Computed values

When Ti8CN3 in P2/m (at 3 GPa) is calculated with DFT (r2SCAN), the DOS near E_F (about ±0.4 eV) is 0.486 states/eV per atom.

When rhombohedral PbZnSSe in R3m, rhombohedral is calculated with DFT-PBEsol, the electron effective mass m* is 0.46 m_0.

When tetragonal Pb₃O₄ in P4₂/mbc, tetragonal (+1% uniaxial strain along [100]) is calculated with PET-OMAD-S (machine-learned potential), the atomic volume is 18.8 Å³/atom. As measured, unstrained Pb3O4 (P42/mbc) has a volume of 18.20 Å³/atom (293 K, diffraction).

We ran DFT-PBE on tetragonal YNi₂B₂C in I4/mmm, tetragonal and found that its lattice constant a is 3.545 angstrom, its lattice constant c is 10.40 angstrom, its density is 6.095 g/cm³ and its nearest-neighbor distance averaged over all atoms is 1.862 angstrom. When YNi2B2C (I4/mmm) is measured, a = 3.52 Å (approximate).

When tetragonal TaVO₅ in I4mm, tetragonal is calculated with DFT-PBE (remark: doubtful: it includes the strain energy of another functional's geometry), the formation energy from the elements is -2.42 eV/atom.

We ran DFT (r2SCAN) on tetragonal HfZrN₂ in P4/mmm, tetragonal and found that its atomic volume is 11.8 Å³/atom.

We ran HSE06@PBE on monoclinic In₃GaSe₄ in Pm, monoclinic (-2.4% uniaxial strain along [100]) and found that its computed lowest direct band-gap energy E_dir is 1.113 eV.

When cubic Rb₄TiSe₄ in P-43m, cubic is calculated with DFT (r2SCAN), the formation energy from the elements is -1.41 eV/atom.

When cubic K₆NBr₃ in Fm-3m, cubic is calculated with r2SCANh, the computed band gap is 0.48 eV.

We ran PBE+D3(BJ) on trigonal Ga₄Te₂SeS in P3m1, trigonal (+2.4% biaxial strain in the (0001) plane) and found that its lattice constant a is 3.996 angstrom, its lattice constant c is 15.72 angstrom, its density is 4.929 g/cm³, its nearest-neighbor distance averaged over all atoms is 2.514 angstrom, its minimum distance from S to its nearest neighbors is 2.466 angstrom and its longest S–neighbour distance in the first coordination sphere is 2.466 angstrom.

We ran vdW-DF-C09 on rhombohedral In₃GaSb₂As₂ in R3m, rhombohedral and found that its formation energy from the elements is -0.11 eV/atom.

We ran DFT-PBEsol on orthorhombic HfZrTi₂O₈ in C222, orthorhombic (+0.8% uniaxial strain along [001]) and found that its longest Zr–neighbour distance in the first coordination sphere is 2.158 angstrom and its mean lateral strain ε_lat is -0.334 %.